First-principles data

CoMnGeO4 (C2/m) was studied in r2SCAN, where its magnetization M equals 0.00 μB/atom.

Within PBEsol, Ti2PbSrO6 (I4mm) (+1.5% uniaxial strain along [100]) is found to have a calculated minimum direct band gap of 2.017 eV.

Ru2CoHf3B3 (Amm2) (+1% biaxial strain in the (100) plane) was studied in PBEsol, where its maximum first-shell bond length around hafnium equals 2.805 Å and its relative change in the (100) interplanar spacing equals -0.750 %.

Within revTPSS, Ni9Fe2Mn (P-3m1) is found to have a calculated band-gap energy of 0.00 eV.

RuMoN (I-4m2) (at 4 GPa) was studied in r2SCAN, where its average DOS within approximately ±0.2 eV of the Fermi level equals 0.781 states/eV per atom.

ScInGa2S6 (R3) was studied in SevenNet-0 (machine-learned potential), where its average volume per atom equals 20.3 Å^3/atom.

Within Tersoff (force field), 4H-germanium (+1.5% biaxial strain in the (0001) plane) is found to have an energy difference ΔE with respect to the unstrained lattice of 5.700 meV atom⁻¹ and an average in-plane stress (tensile positive) of 2.617 GPa.

cadmium(II) sulfide (P63mc) (on the lattice of CdSe) was studied in PBEsol0, where its calculated band-gap energy equals 2.06 eV. Experimentally, unstrained CdS (wurtzite, P63mc) has a band gap of 2.5 eV.

Ga2AgLiSi2 (P-3m1) was studied in PBE, where its average volume per atom equals 18.0 Å^3/atom.

Ca3SiGe5 (R3) (-0.8% biaxial strain in the (0001) plane) was studied in LDA, where its average DOS within approximately ±0.2 eV of the Fermi level equals 0.118 states/eV per atom.

A sheet of Sn4S5Se3 (+1.2% biaxial strain in its plane) was studied in HSE06@PBE, where its calculated minimum direct band gap equals 1.837 eV.

Within PBE+D3(BJ), ScBN2 (Cm) (on the lattice of AlBN2) is found to have an average DOS within approximately ±0.4 eV of the Fermi level of 0.194 states/eV per atom.

Within PBEsol, MoCrN2 (P-3m1) is found to have a lowest Γ-point phonon frequency excluding acoustic modes (imaginary reported as negative) of 183.2 cm⁻¹.

ScInO3 (R-3c) was studied in LDA, where its average volume per atom equals 11.9 Å^3/atom.

Within PBEsol, FeSiO3 (C2/c) (spins ferromagnetic) is found to have an average volume per atom of 11.0 Å^3/atom. Experimentally, FeSiO3 (Pbca) has a volume of 10.94 Å³/atom (diffraction).

A 2D slab of germanium monotelluride (+3% biaxial strain in its plane) was studied in SCAN, where its calculated band-gap energy equals 0.93 eV.